Q: What does WC give for Al3P2As (space group P3m1)?
A: The calculated smallest direct gap is 2.340 eV.

Task: estimate the GFN1-xTB (tight binding) result for ordered Ge0.25Si0.75 (space group Cm).
Answer: calculated smallest direct gap 0.578 eV

Task: estimate the DFT (PBEsol) result for CdBe3SSe3 (space group R3m).
Answer: calculated smallest direct gap 2.699 eV

Task: estimate the DFT (PBE) result for a nanosheet of ZrSSe.
Answer: calculated smallest direct gap 1.154 eV

Q: What does PBE+D3 give for β-indium monoselenide (under biaxial strain of -1.5% in the (0001) plane)?
A: The calculated smallest direct gap is 0.524 eV.
As measured, InSe (P63/mmc) has a band gap of 1.34 eV (as the energy of the lowest free exciton, at 17 K, by optical absorption, on a single crystal).

Task: estimate the BLYP result for ordered Ge0.5Si0.5O2 (space group Cmmm) (in the SnSiO4 lattice).
Answer: calculated smallest direct gap 0.577 eV

Task: estimate the HSE03 result for a nanosheet of Ge2PBr (biaxial strain ε∥ = -1%).
Answer: calculated smallest direct gap 1.632 eV

Task: estimate the PBE0@PBE result for Al2GaP2As (space group P3m1) (+3% biaxial strain parallel to (10-10), zero out-of-plane strain).
Answer: calculated smallest direct gap 2.469 eV

Q: What does DFT (r2SCAN) give for Li3Ag2F5 (space group Immm)?
A: The calculated smallest direct gap is 1.675 eV.

Task: estimate the DFT-LDA result for Mg3CTe (space group Pm-3m).
Answer: calculated smallest direct gap 0.662 eV

Task: estimate the DFT-LDA result for In2GeSiO7 (space group Cm) (+1% biaxial strain in the (001) plane).
Answer: calculated smallest direct gap 2.296 eV

Q: What does HSE06@PBE give for WMoS2Se2 (space group P3m1) (+2% biaxial strain parallel to (0001), zero out-of-plane strain)?
A: The calculated smallest direct gap is 1.434 eV.
Experimentally, WMoS2Se2 (alloy, P63/mmc) has an optical gap of 1.74 eV (nanostructure, UV-Vis absorbance).

Q: What does PBE0@PBE give for Li2AgF3 (space group P-3m1)?
A: The calculated smallest direct gap is 5.027 eV.

Task: estimate the HSE06@PBE result for ordered W0.25Mo0.75Te2 (space group Pmm2) (under biaxial strain of +2% in the (010) plane).
Answer: calculated smallest direct gap 1.221 eV

Task: estimate the MS2 result for Y2InGaO6 (space group P-6m2) (at 16 GPa).
Answer: calculated smallest direct gap 3.432 eV

Q: What does RPBE give for a nanosheet of SnPtSe4?
A: The calculated smallest direct gap is 1.315 eV.